Simulation summary

compound, symmetry, system, functional, remark, result, lab value
TiAg, Pmma, -, PBEsol, -, ΔEf 0.05 eV per atom, "TiAg (P4/nmm): formation enthalpy -3.199 kJ/mol (powder, direct synthesis calorimetry)"
Al₂Br₂SSe, #6, -, mTASK, doubtful, me* 0.48 m_e, -
CaRhSiN, P4/nmm, -, PET-OMat-S (machine-learned potential), -, isotropic shear modulus μ (Hill approximation) 51.62 GPa; aggregate Young's modulus Y (VRH) 134.8 GPa; elastic stiffness constant C11 150.4 GPa; elastic stiffness constant C12 76.45 GPa; elastic stiffness constant C13 102.3 GPa; elastic stiffness constant C33 205.2 GPa, -
Mo₅Nb, #12, -, PBEsol+DMFT, -, largest paramagnetic-state d-shell local moment at long times 0.089 μ_B; maximum instantaneous local moment of a d shell 1.756 μ_B; quasiparticle mass renormalization 1.098, -
Ag₄BaCa, #47, 1 + 1 superlattice, PBEsol, -, cell volume per atom 25.4 Å³ per atom, -
MgCoNiIn, F-43m, -, HISS, -, net spin moment 0.41 Bohr magnetons per atom, -
BaSrIn2Sn2H2, Pc, 2 + 2 superlattice, SevenNet-l3i5 (machine-learned potential), -, "isotropic shear modulus μ (Hill approximation) 11.64 GPa; aggregate Young's modulus Y (VRH) 31.14 GPa; polycrystalline Poisson's ratio ν (Hill average) 0.337; aggregate compressional wave velocity VP 2.969 km/s; speed of sound (shear waves, polycrystal) 1.471 km/s; Debye temperature derived from elastic moduli 164.3 K", -
CeClSe, #129, -, PBEsol+U, -, net spin moment 0.33 Bohr magnetons per atom, -